Computed values

[HSEsol] ordered Sn0.5Si0.5O2 (No. 113), neutral vacant silicon site, 24-atom supercell: computed widest gap in the density of states around EF = 1.670 eV, computed highest occupied to lowest unoccupied eigenvalue gap = 0.433 eV, net μ_spin per cell = 3.999 Bohr magnetons, largest local magnetic moment (spin contribution) = 0.708 Bohr magnetons
[r²SCAN] Cd3Se2Te4Zn3 (No. 156): computed widest gap in the density of states around EF = 0.785 eV, computed highest occupied to lowest unoccupied eigenvalue gap = 0.785 eV
[HSE] ordered Sb2Se1.5Te1.5, freestanding sheet: computed widest gap in the density of states around EF = 0.949 eV, computed highest occupied to lowest unoccupied eigenvalue gap = 0.949 eV
[r2SCAN+D3(BJ)] In2Ga5AlSe8 (P3m1): computed widest gap in the density of states around EF = 1.109 eV, computed highest occupied to lowest unoccupied eigenvalue gap = 1.109 eV
[GGA-PBEsol] ordered ZnGa1.5Al0.5O4 (No. 166), neutral aluminum-on-zinc antisite defect, 28-atom supercell: computed widest gap in the density of states around EF = 2.690 eV, computed highest occupied to lowest unoccupied eigenvalue gap = 0.000 eV
[DFT-LDA] rutile SnO2 (P42/mnm), neutral O interstitial, 24-atom cell: computed widest gap in the density of states around EF = 0.686 eV, computed highest occupied to lowest unoccupied eigenvalue gap = 0.686 eV [measured: undoped SnO2 (rutile, P42/mnm): band gap 3.7 eV]
[PBE+D3(BJ)] ordered SnS1.5Se0.5 (No. 156), gallium substitutional on tin (next to 6 S), 1-in-8 doping, with +1% equibiaxial strain parallel to (0001): computed widest gap in the density of states around EF = 0.444 eV, computed highest occupied to lowest unoccupied eigenvalue gap = 0.000 eV
[PBE+D3] ordered In0.5Ga0.5P (No. 6), germanium substitutional on phosphorus (site 4 of 6), substituted fraction x = 1/12: computed widest gap in the density of states around EF = 0.234 eV, computed highest occupied to lowest unoccupied eigenvalue gap = 0.000 eV [measured: undoped In0.5Ga0.5P (phase not stated): band gap 1.8 eV]
[r2SCAN0] LiS2Sc (No. 156): computed widest gap in the density of states around EF = 2.554 eV, computed highest occupied to lowest unoccupied eigenvalue gap = 2.554 eV
[GGA-PBE] Br3CsCu2 (No. 63), neutral vacant cesium site, 24-atom supercell: computed widest gap in the density of states around EF = 1.960 eV, computed highest occupied to lowest unoccupied eigenvalue gap = 0.000 eV [measured: undoped Br3CsCu2 (Cmcm): optical gap 3.89 eV (powder, photoluminescence excitation peak at room temperature)]
[r²SCAN] HfO4Sn (No. 31), bismuth substitutional on tin, substituted fraction x = 1/4: computed widest gap in the density of states around EF = 1.957 eV, computed highest occupied to lowest unoccupied eigenvalue gap = 0.000 eV
[DFT-LDA] ordered Sn0.5Ge0.5Se0.5Te0.5 (No. 6): computed widest gap in the density of states around EF = 0.457 eV, computed highest occupied to lowest unoccupied eigenvalue gap = 0.457 eV
[r²SCAN] Cd4Te3Se (R3m), neutral Te vacancy, under -3% of biaxial strain in the (111) plane, 32-atom cell: computed widest gap in the density of states around EF = 1.602 eV, computed highest occupied to lowest unoccupied eigenvalue gap = 1.602 eV
[HSE06@PBE] GeHfO8Si2 (No. 5), neutral vacant oxygen site (3-fold site), 24-atom supercell: computed widest gap in the density of states around EF = 4.136 eV, computed highest occupied to lowest unoccupied eigenvalue gap = 4.136 eV
[r2SCANh+D4] Cd2Cl3Br (P3m1), S substituting for Br, 1 in 4: computed widest gap in the density of states around EF = 3.125 eV, computed highest occupied to lowest unoccupied eigenvalue gap = 0.000 eV, net μ_spin per cell = 1 Bohr magnetons, largest local magnetic moment (spin contribution) = 0.512 Bohr magnetons
[HSE] ordered GeS0.25Se0.75 (No. 6): computed widest gap in the density of states around EF = 1.339 eV, computed highest occupied to lowest unoccupied eigenvalue gap = 1.339 eV [measured: GeS0.25Se0.75 (alloy, Pnma): band gap 1.27 eV (nanostructure, diffuse reflectance)]
[HSE06@PBE] ordered Zn0.5Cd0.5Ga0.5Al1.5O4 (No. 160), neutral fluorine in an interstitial position, 28-atom supercell (remark: doubtful): computed widest gap in the density of states around EF = 2.554 eV
[HSE06@PBE] GeO7SiY2 (No. 8), neutral vacant oxygen site (site 5 of 5), 33-atom supercell: computed widest gap in the density of states around EF = 3.702 eV, computed highest occupied to lowest unoccupied eigenvalue gap = 3.702 eV
[HSE] BAlP2 (R3m), neutral B-on-Al antisite, 28-atom cell: computed widest gap in the density of states around EF = 1.473 eV, computed highest occupied to lowest unoccupied eigenvalue gap = 1.473 eV
[GGA-PBEsol] Hf2N2S (No. 71), neutral vacant sulfur site, 25-atom supercell: computed widest gap in the density of states around EF = 0.942 eV, computed highest occupied to lowest unoccupied eigenvalue gap = 0.592 eV
[DFT-LDA] BMgO3Rb (No. 194), neutral vacant magnesium site, 36-atom supercell (remark: doubtful: the moment doesn't fit the electron count, so bands are partly filled on this k-mesh): computed widest gap in the density of states around EF = 4.326 eV, computed highest occupied to lowest unoccupied eigenvalue gap = 0.000 eV
[r2SCAN+rVV10] GaAlAsSb (Pmm2), Si substituting for As, 1 in 8: computed widest gap in the density of states around EF = 0.477 eV, computed highest occupied to lowest unoccupied eigenvalue gap = 0.000 eV
[HSE06@PBE] cristobalite-type BPO4 (I-4), neutral P interstitial, 30-atom cell: computed widest gap in the density of states around EF = 2.585 eV, computed highest occupied to lowest unoccupied eigenvalue gap = 2.585 eV, net μ_spin per cell = 1 Bohr magnetons, largest local magnetic moment (spin contribution) = 0.313 Bohr magnetons
[r²SCAN] ordered Ga0.4Al0.6P0.6As0.4 (No. 8): computed widest gap in the density of states around EF = 1.776 eV, computed highest occupied to lowest unoccupied eigenvalue gap = 1.776 eV